Calculated properties

| compound | space group | functional | remark | result | expt. |
|---|---|---|---|---|---|
| CrRh₂ | Immm | MACE-MPA-0 (machine-learned potential) | not the ground state | shear modulus (Hill average) 123.1 GPa; Young's modulus (Hill average) 313.0 GPa; Poisson's ratio (Hill average) 0.271; longitudinal speed of sound in a polycrystal 6.087 km/s; transverse speed of sound in a polycrystal 3.409 km/s; elastic Debye temperature 474.8 K | - |
| Na2AlGaS4 | I-42m | SevenNet-l3i5+D3(BJ) (machine-learned potential) | - | shear modulus (Hill average) 22.36 GPa; Young's modulus (Hill average) 56.40 GPa; elastic constant C11 55.16 GPa; elastic constant C12 32.31 GPa; elastic constant C13 13.72 GPa; elastic constant C33 137.3 GPa | - |
| Al₅CuY | P4/mmm | SevenNet-l3i5 (machine-learned potential) | - | shear modulus (Hill average) 31.89 GPa; Young's modulus (Hill average) 84.88 GPa; elastic constant C11 120.0 GPa; elastic constant C12 60.21 GPa; elastic constant C13 67.21 GPa; elastic constant C33 124.7 GPa | - |
| CdHg₃SSeTe₂ | Cm | Stillinger-Weber (force field) | - | shear modulus (Hill average) 18.46 GPa; Young's modulus (Hill average) 49.16 GPa; Poisson's ratio (Hill average) 0.332; longitudinal speed of sound in a polycrystal 3.128 km/s; transverse speed of sound in a polycrystal 1.570 km/s; elastic Debye temperature 168.8 K | - |
| rhombohedral elemental bismuth | - | PET-OMAD-S (machine-learned potential) | - | shear modulus (Hill average) 14.36 GPa; Young's modulus (Hill average) 37.79 GPa; elastic constant C11 61.79 GPa; elastic constant C12 24.41 GPa; elastic constant C13 25.74 GPa; elastic constant C33 39.55 GPa | shear modulus = 12.5 GPa (rhombohedral), Young's modulus = 31.7 GPa (298 K), C11 = 63.4 GPa (α-As type), C12 = 24.9 GPa (trigonal, single crystal, 298 K, adiabatic), C13 = 24.7 GPa (single crystal, ultrasonic pulse echo), C33 = 37.9 GPa (α-As type) |
| BiSb₇ | R3m | r2SCAN | - | shear modulus (Hill average) 21.10 GPa; Young's modulus (Hill average) 52.11 GPa; highest zone-centre vibration of the computed cell 158.9 cm⁻¹; energy of mixing from Bi and Sb in the R-3m structure 0.714 meV/atom; Poisson's ratio (Hill average) 0.235; longitudinal speed of sound in a polycrystal 2.999 km/s | - |
| ordered NbAs₀.₅P₀.₅ | Pc | PET-OMAD-S (machine-learned potential) | - | shear modulus (Hill average) 83.03 GPa; Young's modulus (Hill average) 213.6 GPa; highest zone-centre vibration of the computed cell 352.4 cm⁻¹; energy of mixing from NbAs and NbP in the I41md structure 16.38 meV/atom; Poisson's ratio (Hill average) 0.286; longitudinal speed of sound in a polycrystal 6.129 km/s | - |
| CdHf₂N | Cmcm | PET-OMat-S (machine-learned potential) | - | shear modulus (Hill average) 78.21 GPa; Young's modulus (Hill average) 194.9 GPa; Poisson's ratio (Hill average) 0.246; longitudinal speed of sound in a polycrystal 4.371 km/s; transverse speed of sound in a polycrystal 2.537 km/s; elastic Debye temperature 329.1 K | - |
| AuGaZr | F4̄3m | PBEsol | - | shear modulus (Hill average) 52.70 GPa; Young's modulus (Hill average) 139.4 GPa; elastic constant C11 180.7 GPa; elastic constant C12 105.8 GPa; elastic constant C44 66.23 GPa | - |
| AgBrI₃Na₃ | Pm3̄m | PBEsol | - | shear modulus (Hill average) 10.70 GPa; Young's modulus (Hill average) 28.00 GPa; elastic constant C11 46.05 GPa; elastic constant C12 13.49 GPa; elastic constant C44 8.03 GPa | - |
| As₂LaZn₂ | P3̄m1 | SevenNet-l3i5 (machine-learned potential) | - | shear modulus (Hill average) 24.54 GPa; Young's modulus (Hill average) 65.47 GPa; elastic constant C11 103.0 GPa; elastic constant C12 44.91 GPa; elastic constant C13 49.47 GPa; elastic constant C33 97.82 GPa | - |
| SrZrP2O8 | C2/m | MACE-MPA-0+D3(BJ) (machine-learned potential) | - | shear modulus (Hill average) 38.26 GPa; Young's modulus (Hill average) 94.44 GPa; Poisson's ratio (Hill average) 0.234; longitudinal speed of sound in a polycrystal 5.529 km/s; transverse speed of sound in a polycrystal 3.258 km/s; elastic Debye temperature 444.3 K | - |
| LaPtSb | F4̄3m | PET-OMat-S (machine-learned potential) | - | shear modulus (Hill average) 30.55 GPa; Young's modulus (Hill average) 81.99 GPa; elastic constant C11 149.2 GPa; elastic constant C12 54.94 GPa; elastic constant C44 22.71 GPa; Poisson's ratio (Hill average) 0.342 | - |
| ordered CdSe₀.₈Te₀.₂ | I4/mmm | PET-MAD-S 1.6 (machine-learned potential) | - | shear modulus (Hill average) 29.31 GPa; Young's modulus (Hill average) 75.52 GPa; elastic constant C11 97.24 GPa; elastic constant C12 44.21 GPa; elastic constant C13 37.14 GPa; elastic constant C33 103.8 GPa | - |
| MgGeSnS3 | P3m1 | PBEsol | - | shear modulus (Hill average) 38.93 GPa; Young's modulus (Hill average) 98.60 GPa; elastic constant C11 118.2 GPa; elastic constant C12 39.83 GPa; elastic constant C13 51.54 GPa | - |
| AgAuS₄ | P2/c | PET-OMAD-S (machine-learned potential) | - | shear modulus (Hill average) 19.47 GPa; Young's modulus (Hill average) 50.68 GPa; Poisson's ratio (Hill average) 0.301; longitudinal speed of sound in a polycrystal 3.344 km/s; transverse speed of sound in a polycrystal 1.784 km/s; elastic Debye temperature 220.1 K | - |
| AlGaO₁₂W₂Y₂ | P3̄ | PET-OMAD-S (machine-learned potential) | - | shear modulus (Hill average) 68.33 GPa; Young's modulus (Hill average) 166.9 GPa; elastic constant C11 235.7 GPa; elastic constant C12 78.00 GPa; elastic constant C13 40.80 GPa; elastic constant C33 144.9 GPa | - |
| YLuNbAsO8 | I-4m2 | PET-OMAD-S (machine-learned potential) | - | shear modulus (Hill average) 39.33 GPa; Young's modulus (Hill average) 106.4 GPa; elastic constant C11 190.1 GPa; elastic constant C12 60.10 GPa; elastic constant C13 84.53 GPa; elastic constant C33 263.1 GPa | - |
| In2GaAlO6 | P-6m2 | PBEsol | - | shear modulus (Hill average) 83.31 GPa; Young's modulus (Hill average) 218.3 GPa; elastic constant C11 289.4 GPa; elastic constant C12 152.6 GPa; elastic constant C13 136.0 GPa | - |
| SSeSnZn | P2/m | PET-OMAD-S (machine-learned potential) | - | shear modulus (Hill average) 21.38 GPa; Young's modulus (Hill average) 57.87 GPa; highest zone-centre vibration of the computed cell 212.5 cm⁻¹; Poisson's ratio (Hill average) 0.354; longitudinal speed of sound in a polycrystal 4.002 km/s; transverse speed of sound in a polycrystal 1.905 km/s | - |
| CuN₂Sb | I4̄2d | PET-OMAD-S (machine-learned potential) | - | shear modulus (Hill average) 34.89 GPa; Young's modulus (Hill average) 96.36 GPa; elastic constant C11 154.2 GPa; elastic constant C12 119.4 GPa; elastic constant C13 122.4 GPa; elastic constant C33 180.9 GPa | - |
| Au₂Ca₂PSb | P3m1 | SevenNet-l3i5 (machine-learned potential) | - | shear modulus (Hill average) 16.79 GPa; Young's modulus (Hill average) 45.49 GPa; elastic constant C11 107.0 GPa; elastic constant C12 76.95 GPa; elastic constant C13 32.56 GPa; elastic constant C33 46.40 GPa | - |
| Li₂Na₂O₄Sn | C2/m | PBEsol | - | shear modulus (Hill average) 42.49 GPa; Young's modulus (Hill average) 105.9 GPa; Poisson's ratio (Hill average) 0.246; longitudinal speed of sound in a polycrystal 5.785 km/s; transverse speed of sound in a polycrystal 3.357 km/s | - |
| Al₃Fe₄Ge | Im3̄m | MACE-MPA-0 (machine-learned potential) | - | shear modulus (Hill average) 98.54 GPa; Young's modulus (Hill average) 246.5 GPa; highest zone-centre vibration of the computed cell 371.8 cm⁻¹; energy of mixing from FeAl and FeGe in the Pm-3m structure -32.64 meV/atom; Poisson's ratio (Hill average) 0.251; longitudinal speed of sound in a polycrystal 6.627 km/s | - |
| As₂Ge₂NbZr | P4mm | MACE-MPA-0 (machine-learned potential) | - | shear modulus (Hill average) 78.12 GPa; Young's modulus (Hill average) 198.1 GPa; elastic constant C11 252.3 GPa; elastic constant C12 101.8 GPa; elastic constant C13 88.47 GPa; elastic constant C33 221.4 GPa | - |
| magnesium boronitride (Mg₃BN₃) | P4/mmm | vdW-DF-cx | - | shear modulus (Hill average) 51.65 GPa; Young's modulus (Hill average) 135.3 GPa; elastic constant C11 279.0 GPa; elastic constant C12 20.91 GPa; elastic constant C13 49.98 GPa | - |
| HgGa2Se2Te2 | C2 | PBEsol | - | shear modulus (Hill average) 18.75 GPa; Young's modulus (Hill average) 47.53 GPa; Poisson's ratio (Hill average) 0.267; longitudinal speed of sound in a polycrystal 3.062 km/s; transverse speed of sound in a polycrystal 1.726 km/s | - |
| Cd₂MgO₃ | P3̄m1 | PBEsol | - | shear modulus (Hill average) 61.86 GPa; Young's modulus (Hill average) 162.8 GPa; elastic constant C11 225.2 GPa; elastic constant C12 101.1 GPa; elastic constant C13 105.9 GPa | - |
| ordered RhCd₀.₅Zn₁.₅ | Cmmm | SevenNet-l3i5 (machine-learned potential) | doubtful: it relaxed to a cell whose proportions differ from the given one's by over 8% | shear modulus (Hill average) 29.75 GPa; Young's modulus (Hill average) 82.85 GPa; Poisson's ratio (Hill average) 0.393; longitudinal speed of sound in a polycrystal 4.214 km/s; transverse speed of sound in a polycrystal 1.772 km/s; elastic Debye temperature 241.8 K | - |
| N₂OTi₂ | I4/mmm | PET-MAD-S 1.6 (machine-learned potential) | - | shear modulus (Hill average) 44.35 GPa; Young's modulus (Hill average) 121.9 GPa; elastic constant C11 192.0 GPa; elastic constant C12 168.1 GPa; elastic constant C13 116.0 GPa; elastic constant C33 275.4 GPa | - |
| ordered MgSe₀.₅Te₀.₅ | P4/mmm | PBEsol | - | shear modulus (Hill average) 37.25 GPa; Young's modulus (Hill average) 91.61 GPa; elastic constant C11 106.2 GPa; elastic constant C12 33.98 GPa; elastic constant C13 28.74 GPa | - |
| Al₃Hf₂Ir₃Mg₃Zr | Imm2 | PBEsol | - | shear modulus (Hill average) 66.34 GPa; Young's modulus (Hill average) 173.9 GPa; highest zone-centre vibration of the computed cell 366.4 cm⁻¹; energy of mixing from MgZrIrAl and MgHfIrAl in the F-43m structure -0.174 meV/atom; Poisson's ratio (Hill average) 0.311; longitudinal speed of sound in a polycrystal 4.901 km/s | - |